Computed values

- RuAuZn2 (P4/mmm), neutral Va_{Au} center, 32 atoms per supercell: v2-sregTM electronic density of states near the Fermi level (within about 0.4 eV) 0.440 states/eV per atom
- Ba3Rh3CuIr2Sn6 (F222): PBEsol (remark: doubtful: it relaxed to a cell whose proportions differ from the given one's by over 8%) electronic density of states near the Fermi level (within about 0.4 eV) 0.553 states/eV per atom, energy of mixing ΔE_mix (reference states: BaRhIrSn2 and BaRhCuSn2, both in space group I-4m2) -0.606 meV per atom
- Sr2PdNi3As4 (P-4m2), neutral Va_{Ni} center (4-fold site), 30 atoms per supercell: HSE06 electronic density of states near the Fermi level (within about 0.4 eV) 0.418 states/eV per atom
- Mn2CoSn (F-43m), Fe_{Sn} center, 25% Fe doping: rev-vdW-DF2 electronic density of states near the Fermi level (within about 0.4 eV) 0.772 states/eV per atom, spin polarization ratio near the Fermi energy 42.74 %, total magnetic moment per cell 16.05 Bohr magnetons, largest local spin magnetic moment μ_spin 3.214 Bohr magnetons
- diiron boride (I4/mcm): HSE06 electronic density of states near the Fermi level (within about 0.4 eV) 0.306 states/eV per atom, spin polarization ratio near the Fermi energy -20.80 %, largest local spin magnetic moment μ_spin 2.937 Bohr magnetons [measured: ordered moment = 1.9 μB (tetragonal CuAl2-type, for Fe)]
- Si11C (P3m1): r²SCAN electronic density of states near the Fermi level (within about 0.4 eV) 0.060 states/eV per atom
- Mo2RhPt (P4/mmm), neutral Rh-on-Mo antisite, 32-atom cell: HSE06 electronic density of states near the Fermi level (within about 0.4 eV) 0.534 states/eV per atom
- V2WMoS8 (P3m1), neutral Mo_{V} center (site 1 of 2), 36 atoms per supercell: r²SCAN electronic density of states near the Fermi level (within about 0.4 eV) 0.191 states/eV per atom, spin polarization ratio near the Fermi energy -43.47 %, total magnetic moment per cell 4.428 Bohr magnetons, largest local spin magnetic moment μ_spin 0.947 Bohr magnetons